DFT results

Calculations on Zr2TiHfN4 [I4/mmm] with r²SCAN yield an electronic density of states near the Fermi level (within about 0.2 eV) of 0.352 states/eV per atom.

With AM05, we obtain for Al3NiPtCo [P4mm] an electronic density of states near the Fermi level (within about 0.2 eV) of 0.484 states/eV per atom.

Calculations on SrO4 (strontium superoxide) [P2/m] with TM yield an electronic density of states near the Fermi level (within about 0.2 eV) of 1.155 states/eV per atom.

With rSCAN, we obtain for Mo4W2TaHf [P4/mmm] an electronic density of states near the Fermi level (within about 0.2 eV) of 0.566 states/eV per atom.

With WC, we obtain for Y2BiO2 [I4/mmm] (-1.2% biaxial strain in the (100) plane) an electronic density of states near the Fermi level (within about 0.2 eV) of 0.123 states/eV per atom.

With GGA-PBEsol, we obtain for Bi3AuCo [P21/m] an electronic density of states near the Fermi level (within about 0.2 eV) of 0.577 states/eV per atom, a shear modulus (VRH average) of 20.65 GPa, a Young's modulus (Voigt–Reuss–Hill average) of 55.81 GPa, a Voigt-Reuss-Hill Poisson ratio ν_VRH of 0.351, a longitudinal wave velocity of the polycrystalline aggregate of 2.706 km s⁻¹ and a polycrystalline transverse sound velocity of 1.296 km s⁻¹.

With HSE, we obtain for Al2ZnNiIr2Zr3 [Amm2] (in the unit cell of Ti3Ir2NiZnAl2) an electronic density of states near the Fermi level (within about 0.2 eV) of 0.331 states/eV per atom.

In the lab, unstrained Ni0.5Pt0.5 (alloy, Fm-3m) shows an ordered moment of 0.28 μB (for Ni, magnetic diffuse neutron scattering). With DFT-LDA, we obtain for PtNi [P4/mmm] (in the unit cell of RuPt) an electronic density of states near the Fermi level (within about 0.2 eV) of 1.714 states/eV per atom, a mean magnitude of the group velocity on the Fermi surface of 2.959 10⁵ m/s, a DOS spin polarization near E_F of -57.07 % and a largest on-site spin moment of 0.742 μ_B.

Calculations on Ag3Nb4 [P6/mmm] with GGA-PBEsol yield an electronic density of states near the Fermi level (within about 0.2 eV) of 0.989 states/eV per atom, a shear modulus (VRH average) of 64.75 GPa, a Young's modulus (Voigt–Reuss–Hill average) of 172.7 GPa, an elastic tensor component C11 of 273.7 GPa, an elastic tensor component C12 of 153.6 GPa and an elastic tensor component C13 of 99.73 GPa.

Calculations on Au2GeSTe2 [P3m1] with r²SCAN+SOC yield an electronic density of states near the Fermi level (within about 0.2 eV) of 0.459 states/eV per atom.

Calculations on HfTaSi2 [P4/mmm] (on the lattice of HfTaAl2) with OFR2 yield an electronic density of states near the Fermi level (within about 0.2 eV) of 0.607 states/eV per atom.

With r²SCAN, we obtain for Al2Y6N [Fm-3m] (remark: doubtful: the average over energy may be far from the value at the Fermi level itself, and can even change the other way) an electronic density of states near the Fermi level (within about 0.2 eV) of 0.798 states/eV per atom.